PBEsol gives NbP2 (C2/m) (+3.6% uniaxial strain along [010]) (remark: without LO-TO splitting) a highest zone-center phonon frequency of 446 cm⁻¹.
HSE06 gives AgIrS₂ (R3m) a calculated smallest direct gap of 1.450 eV.
r2SCAN predicts that ordered In₀.₂₅Ga₀.₇₅Sb₀.₅As₀.₅ (R3m) has a density of 5.464 g/cm³, a mean distance to the nearest neighbour of 2.532 Å, a lattice constant a of 4.255 Å, a lattice constant c of 41.71 Å and a mean distance from the Sb site to its 4 nearest neighbours of 2.654 Å.
HSE06 gives ordered Rb₀.₂₅K₀.₇₅NaS (I4mm) (+1.8% [100]/[001] shear strain) a calculated smallest direct gap of 3.524 eV.
HSE06 gives NaIO₃ (R3m) a calculated band gap of 3.43 eV.
PET-MAD-S 1.6 (machine-learned potential) predicts that KAlSeS (C2) has a highest zone-centre vibration of the computed cell of 503.7 cm⁻¹.
r2SCAN+D3(BJ)-ATM predicts that WAl (Fd-3m) has a volume of 14.9 Å³ per atom.
B1WC predicts that KBiO₂ (C2/c) (+2% isotropic strain within the (010) plane) has a calculated smallest direct gap of 2.760 eV.
HSE06 gives BaSrPdAg (Amm2) (+2% (001) biaxial strain, out-of-plane dimension fixed) (remark: without LO-TO splitting) a highest zone-center phonon frequency of 115 cm⁻¹.
r2SCAN predicts that La₃Zn₂Ga (P4/mmm) has a lattice constant a of 3.737 Å, a lattice constant c of 11.43 Å, a density of 6.417 g/cm³, a mean distance to the nearest neighbour of 3.243 Å, a shortest distance from La to its first shell of neighbours of 3.229 Å and a longest distance from La to its first shell of neighbours of 3.289 Å.
RS-DDH gives BiGaSO₆ (P312) a calculated smallest direct gap of 4.156 eV.
MACE-MPA-0 (machine-learned potential) predicts that HfNbO₄ (I-4m2) (remark: without LO-TO splitting) has a highest zone-center phonon frequency of 451 cm⁻¹.
PBEsol gives MnHfF₆ (Fm-3m) a largest spin moment on one atom of 4.370 μB.
LDA (VWN) gives ordered Cd₀.₅Zn₀.₅S₀.₅Se₀.₅ (P-6m2) a calculated band gap of 0.00 eV. In experiments on Cd0.5Zn0.5S0.5Se0.5 (wurtzite, P63mc), the band gap is 2.45 eV (film, 300 K, optical transmission).
HSE06 gives CsK4H5 (C2/m) (-1.5% biaxial strain in the (001) plane, other dimensions held) a calculated band gap of 3.88 eV.
LDA predicts that ScAgPtZn (F-43m) has a formation energy of -0.63 eV per atom.
PBEsol predicts that Pt2Si2S5O (Cm) (remark: doubtful: it includes the strain energy of another functional's geometry) has an energy of mixing from PtSiS3 and PtSiO3 in the C2/m structure of -14.36 meV/atom.
PET-MAD-S 1.6 (machine-learned potential) predicts that Na₅LiTePo₂ (Imm2) has a transverse speed of sound in a polycrystal of 1.638 km/s and an elastic Debye temperature of 170.8 K.
PBEsol predicts that Sr₂LuPO₆ (Fm-3m) has a calculated smallest direct gap of 4.933 eV.
vdW-DF-cx predicts that Mn2Fe2PdCo (P2/m) has a density of states within about 0.2 eV of the Fermi level of 1.151 states/eV per atom, a spin polarisation near the Fermi level of -16.00 % and a largest spin moment on one atom of 3.154 μB.
GFN1-xTB (tight binding) gives PtNi₂Si₄ (R-3m) a volume of 15.3 Å³ per atom.
r2SCAN predicts that Cs4AuHCl2 (P2/m) has a volume of 42.5 Å³ per atom.
PET-OMAD-S (machine-learned potential) predicts that Ca₃Sn₂PbTe₆ (C2/m) (remark: without LO-TO splitting) has a highest zone-center phonon frequency of 164 cm⁻¹.
r2SCAN predicts that Cs2CaCd2S4 (C2/m) (-1.2% uniaxial strain along [100]) has a volume of 29.1 Å³ per atom.